First-principles data

Compound; Space group; Theory; Remark; Result; lab value
monoclinic Pb2SeS; C2/m; PBEsol; -; theoretical band-gap energy 0.2 eV; PbS0.5Se0.5 (alloy, Fm-3m): band gap = 0.33 eV (300 K)
Sr2CrNbO6; C2/m; WC; not the ground state; highest spin moment of any atom 2.623 Bohr magnetons; -